First-principles data

At the r2SCAN meta-GGA level, TaV5C4 (C2/m) shows a formation enthalpy of -0.5 eV atom⁻¹.

At the r2SCAN meta-GGA level, magnesium molybdate (P-1) shows a formation enthalpy of -2.5 eV atom⁻¹. In the lab, MgMoO4 (C2/m) shows a formation enthalpy of -1400.1 kJ/mol, or -2.4185 eV/atom (298 K).

According to r2SCAN meta-GGA, β-strontium cyanamide has a volumetric mass density of 3.08 g/cm3, an energy relative to the most stable decomposition products of -415 meV atom⁻¹ and a cohesion energy of 5.73 eV atom⁻¹.

According to r2SCAN meta-GGA, Ca2Pt6Si3 (P-62m) has an atomic volume of 18 Å³ per atom.

According to HSE06 hybrid DFT, SrCu2Se2 (P-3m1) has a calculated min. direct gap of 1.67 eV.

At the r²SCAN+rVV10 level, rock-salt barium polonide shows a modulus of rigidity of 17 GPa and a Young's modulus E of 43 GPa.

At the r2SCAN meta-GGA level, Na3Zn2O4 (Pnnm) shows a formation enthalpy of -1.4 eV atom⁻¹.

According to r2SCAN meta-GGA, BaCo2Ge2 (I4/mmm) has a magnetic moment per atom of 0.0 μ_B/atom.

According to r2SCAN meta-GGA, Y2Ir2Si(110) (C2/c) has an E_surf of 1.5 J/m^2.

According to r2SCAN meta-GGA, Ca3PI3(110) (I4_132) has an E_surf of 0.3 J/m^2.

At the r2SCAN meta-GGA level, LiFe6Ge4(01-12) (R-3m) shows an E_surf of 1.3 J/m^2.

At the r2SCAN meta-GGA level, Ca3Pd3Ga8 (Immm) shows a formation enthalpy of -0.7 eV atom⁻¹.

According to r2SCAN meta-GGA, silver hexafluorophosphate (Fm-3m) has a modulus of rigidity of 5 GPa and a Young's modulus E of 14 GPa.

According to r²SCAN+rVV10, MgAl2SiN4 (I-42m) has a formation enthalpy of -1.5 eV atom⁻¹.

At the r2SCAN meta-GGA level, dicobalt silicide(001) (Pnma) shows a WF of 4.6 eV.

At the r2SCAN meta-GGA level, Be4Te3Se (P-4m2) shows a formation enthalpy of -0.6 eV atom⁻¹.

According to r²SCAN+rVV10, Ba4MgSi2N6 (Fddd) has a formation enthalpy of -1.2 eV atom⁻¹.

According to r2SCAN meta-GGA, the (100) surface of Mn3Fe3Ga2 (P-4m2) has an E_surf of 1.8 J/m^2.

At the r2SCAN meta-GGA level, C36 NbZn2 (P6_3/mmc) shows a bulk modulus of 156 GPa.

At the r2SCAN meta-GGA level, YZnGe (P6_3/mmc) shows a formation enthalpy of -0.8 eV atom⁻¹.

At the r²SCAN+rVV10 level, Ag2MgGeS4 (I-4) shows a bulk modulus of 64 GPa.

According to r²SCAN+rVV10, antiperovskite Sr3GeO (Pnma) has an atomic volume of 25 Å³ per atom. As measured, it has a volume of 25.73 Å³/atom (diffraction).

According to r2SCAN meta-GGA, Ti2NbC3 (Immm) has a formation enthalpy of -0.9 eV atom⁻¹.

According to r²SCAN+rVV10, aluminum nitride has a bulk modulus of 212 GPa. In experiments on it, the bulk modulus is 220 GPa (wurtzite).